Computed values

compound & space group & system & theory & calculated bandgap [eV] & lab value \\
\hline
ordered Ge$_{0.125}$Si$_{0.875}$C & No. 115 & - & DD-RSH-CAM & 2.48 & - \\
LiZn$_{2}$ScSe$_{4}$ & No. 121 & at 1 gigapascals & SG4 & 2.13 & - \\
Zr$_{2}$CB & No. 51 & - & HISS+SOC & 0.00 & - \\
Ta2Nb4Mo3W3 & Cm & - & HSE06 & 0.00 & - \\
CsBe$_{4}$P$_{3}$ & No. 123 & - & HSE06 & 1.48 & - \\
MgO & No. 136 & ε_[110] = -0.5%, uniaxial & r²SCAN & 4.17 & unstrained MgO (rock salt, Fm-3m): band gap = 7.83 eV \\
InN & F-43m & at 7.5 GPa & PBEsol & 0.00 & InN (zincblende, F-43m) at ambient pressure: band gap = 0.61 eV (direct) \\
LiC2HO2 & P-1 & - & HISS & 5.10 & - \\
ScTiCu4ZnAl & P4/mmm & - & HSE06 & 0.00 & - \\
AlB$_{2}$N$_{2}$P & No. 119 & ε_[110] = +1.5%, uniaxial & PBEsol & 0.81 & - \\
La3RhAl3Ge2 & P-62m & - & HISS+SOC & 0.00 & - \\
HgTlAlSeTe$_{3}$ & No. 1 & - & HSE06 & 1.16 & - \\